BEEF-vdW run on Mn3Co4Al in Fmmm finished: DOS within ~0.4 eV of E_F = 0.730 states/eV per atom, spin polarisation in the vicinity of the Fermi level = 70.23 %, maximum spin magnetic moment on a single atom = 2.828 μ_B
LDA run on BAlN2 in #29, +1.5% biaxial strain in the (001) plane finished: harmonic mean of the directional hole effective masses = 0.671 m0
MS0 run on Al2In4Y3 in #12 (remark: doubtful) finished: DOS within ~0.2 eV of E_F = 0.344 states/eV per atom
r2SCAN run on Pt3Ir2Co5 in P3m1 finished: cell volume per atom = 13.2 Å³ per atom
r2SCAN run on CaAs in #189 finished: lattice parameter a = 7.871 Å, c-axis length = 5.926 Å, theoretical density = 3.604 g/cm3, mean nearest-neighbour distance = 2.773 Å, minimum Ca–neighbor distance d_min = 2.986 Å; vs experiment: a = 7.858, c = 5.921 Å (diffraction)
CHGNet 0.3.0 (machine-learned potential) run on MnPd4Pt in C2/m, +3% biaxial strain in the (001) plane finished: elastic strain energy = 13.50 meV/atom, average of the two in-plane principal stresses (tension taken as positive) = 4.429 GPa
G0W0+BSE run on LiN3 in #166 finished: binding energy of the first direct exciton = 3.259 eV, refractive index at 589 nm including excitonic effects = 1.692
r2SCAN run on SnAuSc in #189 finished: cell volume per atom = 21.1 Å³ per atom; vs experiment: SnAuSc (F-43m): volume = 22.04 Å³/atom (diffraction)
MACE-MPA-0 (machine-learned potential) run on Ni2CoGe4 in #12 finished: B_0 = 111 GPa
HSE06 run on ReLi4Cs2O6 in #164 (remark: doubtful: two programs disagree under PBEsol) finished: maximum spin magnetic moment on a single atom = 0.448 μ_B
LDA run on half-Heusler NiTiGe, +2.4% uniaxial strain along [111], other dimensions held finished: conduction-band effective mass = 0.89 m0
r2SCAN run on Ni2Co6SiGe3 in #156 finished: total magnetic moment per atom = 0.42 μB per atom
MACE-MPA-0 (machine-learned potential) run on MgSr2BN3 in #123 finished: polycrystalline shear modulus in the Voigt-Reuss-Hill approximation = 25.31 GPa, VRH-averaged elastic modulus E = 68.85 GPa, elastic constant C11 = 150.9 GPa, elastic constant C12 = 34.53 GPa, elastic constant C13 = 67.77 GPa, elastic constant C33 = 99.21 GPa
PBEsol run on BaSrZr2O6 in Imm2, +1% uniaxial strain along [100] finished: theoretical band gap = 3.46 eV
PBEsol run on Pd2PtAl5 in #139 finished: formation energy from the elements = -0.68 eV/atom
PBEsol run on Al8Ru5CoPt2 in #139, +2% biaxial strain in the (100) plane, other dimensions held finished: DOS within ~0.4 eV of E_F = 0.549 states/eV per atom, elastic strain energy = 15.52 meV/atom, average of the two in-plane principal stresses (tension taken as positive) = 9.104 GPa
optB86b-vdW run on ReTiV2S8 in #25 finished: total magnetic moment per atom = 0.09 μB per atom
r2SCAN run on Al6ScMg in #123, +0.5% biaxial strain in the (001) plane finished: cell volume per atom = 17.3 Å³ per atom
PBEsol+DMFT run on RuCrMo2N4 in #164, P-3m1 order with 9% unlike pairs finished: maximum PM-phase persistent d-shell moment = 1.074 μ_B, largest instantaneous d-shell moment m_inst = 2.159 μ_B, quasiparticle mass enhancement = 1.441
PBEsol run on Mo2HfSe2Te4 in #156 (remark: doubtful: it includes the strain energy of another functional's geometry) finished: formation energy from the elements = -0.51 eV/atom
rVV10 run on C3H12AlN in R3m (remark: doubtful) finished: conduction-band effective mass = 1.77 m0
r2SCAN run on cubic V3Si, +1.5% shear strain between [110] and [001] finished: mean nearest-neighbour distance = 2.409 Å, shortest center-to-vertex distance in the Si coordination polyhedron = 2.617 Å, largest Si–ligand distance in the first coordination shell = 2.618 Å
LDA run on Hf4Zr2InBi2 in Amm2 finished: DOS within ~0.2 eV of E_F = 0.369 states/eV per atom
PBEsol run on Au2AgCu2Zn2 in C2/m finished: DOS within ~0.2 eV of E_F = 0.284 states/eV per atom
r2SCAN run on GaRhFeZr in #216 finished: cell volume per atom = 14.6 Å³ per atom
HSE06 run on elpasolite GaKCs2F6, +2% uniaxial strain along [001] finished: cell volume per atom = 18.8 Å³ per atom
r2SCAN run on RbBaP in F-43m finished: conduction-band effective mass = 0.27 m0
LDA run on Ti3Y5N8 in #139, C2/m order with 58% unlike pairs finished: DOS within ~0.4 eV of E_F = 0.284 states/eV per atom
HSE06 run on HgPb3S4 in #215 finished: conduction-band effective mass = 0.26 m0
PET-OMat-S (machine-learned potential) run on Zn3Fe2Ce in #191 finished: formation energy from the elements = -0.09 eV/atom
mBJ run on perovskite MnTlF3 finished: conduction-band effective mass = 0.54 m0
r2SCAN run on Mg5PbSe4Te2 in #156 finished: harmonic mean of the directional hole effective masses = 0.554 m0